Computed values

crystal, symmetry, method, mean atomic volume [Å3/atom], lab value
ZrBe5, R32, PET-OMAD-S (machine-learned potential), 11.5, -
TlGaSeTe, P3m1, PBE+D3(BJ), 30.0, -
InGaTeSe, Ima2, r2SCAN meta-GGA, 28.6, -
Sn4SSeTe2, P-1, r2SCAN meta-GGA, 28.7, -
Al2InB3N6, P31m, PET-MAD-S 1.6 (machine-learned potential), 8.9, -
HfWO4, F222, DFT (PBE), 12.8, -
Mg3ZnO4, P4/mmm, SevenNet-l3i5 (machine-learned potential), 9.8, -
Hf2TiN3, P-3m1, PET-OMAD-S (machine-learned potential), 10.7, -
Hg4CdSeTe4, R3m, DFT (PBEsol), 33.3, -
TaWSe4, C2/m, optB88-vdW, 22.2, -
WGeSi, I4mm, DFT (PBE), 14.5, -
TiSnS4, P2/m, vdW-DF-cx, 20.8, -
MnSnSb2O8, C2/m, PET-OMat-S (machine-learned potential), 14.9, -
B2 AlCo, Pm-3m, r2SCAN meta-GGA, 11.3, -
boron nitride (BN), P-6m2, rev-vdW-DF2, 8.9, BN (F-43m): volume = 5.91 Å³/atom (diffraction)
Na4TeO5, P-1, DFT (PBE), 12.8, volume = 11.88 Å³/atom (diffraction)
Ga2TeSe, R3m, PET-OMat-S+D3(BJ) (machine-learned potential), 27.1, -
GaBNSb, R3m, PET-OMat-S (machine-learned potential), 15.6, -
Mg5In, P-62m, PET-OMat-S (machine-learned potential), 22.9, -
SrCo2As2, I4/mmm, DFT (PBE), 18.4, -
ZnSnN2, R3m, DFT (PBE), 14.0, -
CaNiZnP2, I-4m2, r2SCAN meta-GGA, 16.3, -
Mg4ZnO5, R-3m, DFT (PBE), 9.7, -
In8As3PSb4, P3m1, PET-OMAD-S (machine-learned potential), 31.0, -
HgZn5S4Se2, Cm, r2SCAN meta-GGA, 21.5, -
In2O2ClBr, Pmm2, PBE+D3(BJ), 20.6, -
δ′-NbN, P63/mmc, r2SCAN meta-GGA, 10.7, volume = 10.55 Å³/atom (diffraction)
Cs2TiCl3Br3, R3m, PET-OMat-S (machine-learned potential), 35.6, -
elpasolite Rb2NaScF6, -, revPBE, 17.5, -
NaCrF4, P2/m, MACE-MPA-0+D3(BJ) (machine-learned potential), 13.3, NaCrF4 (P21/c): volume = 12.66 Å³/atom (diffraction)
MgZnSe2, P3m1, DFT (PBEsol), 24.3, -
ZrAs2, Pnma, DFT (PBEsol), 18.6, volume = 18.87 Å³/atom (diffraction)